Crystal	Symmetry	Case	Theory	Remark	Result	observed
ordered Ga0.5Al0.5N	Pmc21	-	PBE0@PBE	-	computed smallest direct gap 5.022 eV	-
wurtzite BN	-	(11-20) facet, 3.8 Å film	DFT (LDA)	-	surface energy 3.13 J/m2	-
Al2NiRu	P4/mmm	(110) facet, 12.6 Å film	DFT-PBE	doubtful: it includes the strain energy of another functional's geometry	surface energy 1.91 J/m2	-
PtZrGe2	Pmn21	-	DFT-PBE	-	energy of formation -0.57 eV/atom	-
BaN2	C2/c	-	DFT-r2SCAN	-	shortest distance between two atoms 1.226 Å	-
ZnMgGeO4	Imma	-	rigid-ion Morse (force field)	-	elastic Debye temperature 625.8 K	-
o-HfO2	Pca21	-	DFT-r2SCAN	-	computed smallest direct gap 5.174 eV	HfO2 (phase not stated): smallest direct gap = 5.9 eV
InSc2N3	C2/m	(100) facet, 14.4 Å film	DFT-PBE	-	work function 3.99 eV	-
TiBaTe3	P63/mmc	-	DFT-r2SCAN	-	density of states within about 0.4 eV of the Fermi level 0.385 states/eV per atom	-
Ti3Hf2CN4	R-3m	-	DFT-r2SCAN	-	density of states within about 0.4 eV of the Fermi level 0.364 states/eV per atom	-
ordered Hf0.5Zr0.5N	P4/mmm	Ta(Hf) defect, 1 in 8	DFT-PBE	-	lattice constant a 3.225 Å; lattice constant c 4.561 Å; mean distance from the doped site to its 6 nearest neighbours 2.290 Å; change in volume per atom -0.573 %	-
rock-salt MnO	-	(001) facet, 8.7 Å film	vdW-DF-C09	not the ground state	density of states within about 0.2 eV of the Fermi level 0.378 states/eV per atom; spin polarisation near the Fermi level 25.39 %; largest spin moment on one atom 4.427 μB	-
CoFe3B2	Fmm2	-	MACE-MPA-0 (machine-learned potential)	without LO-TO splitting	top optical phonon 527 cm-1	-
y-Y2Si2O7	-	Ba(Y) defect, 1 in 8	DFT-r2SCAN	-	net spin moment of the cell 1 μB; largest spin moment on one atom 0.341 μB	-
NiO	R-3m	under -3% of biaxial strain in the (0001) plane	LAK	-	computed widest gap near the Fermi level 2.675 eV; computed gap between filled and empty levels 2.675 eV	unstrained NiO (R-3m): band gap = 3.5 eV (4 K, optical reflectivity)
TaP4	C2/c	(001) facet, 11.1 Å film	DFT-PBEsol	-	mean distance to the nearest neighbour 2.246 Å; distance between the film's outermost nuclei 9.335 Å; shortest distance between two atoms 2.193 Å	-
SrGa2	P6/mmm	neutral Sr vacancy, 24-atom cell	DFT-PBEsol	-	mean outward shift of the defect site's first shell of neighbours -0.011 Å; largest shift of a host atom 0.011 Å	-
cubic CdSe	F-43m	(110) facet, 6.6 Å film	DFT (LDA)	-	surface energy 0.53 J/m2	-
Mg4SSe3	P-6m2	(11-20) surface, 6.7 Å film	HSE06@PBE	-	electron affinity 2.91 eV	-
NbMo	I41/amd	(110) surface, 6.7 Å film	optB88-vdW	doubtful: it includes the strain energy of another functional's geometry	surface energy 2.70 J/m2	-
Co2Fe3Ti	Cmmm	-	EAM (force field)	-	volume 12.2 Å³/atom	-
Ti8CN3	Cmmm	S(N) defect (site 2 of 2), 1 in 6	DFT-PBEsol	-	lattice constant a 7.058 Å; lattice constant b 7.055 Å; lattice constant c 6.153 Å; mean distance from the doped site to its 6 nearest neighbours 2.249 Å; change in volume per atom 4.358 %	-
MnSe	R-3m	Ni(Mn) defect, 1 in 14	PBE+U	-	net spin moment of the cell 3 μB; largest spin moment on one atom 4.534 μB	-
IrO2	P42/mnm	neutral O interstitial, 24-atom cell	DFT-PBEsol	-	largest shift of a host atom 0.602 Å	-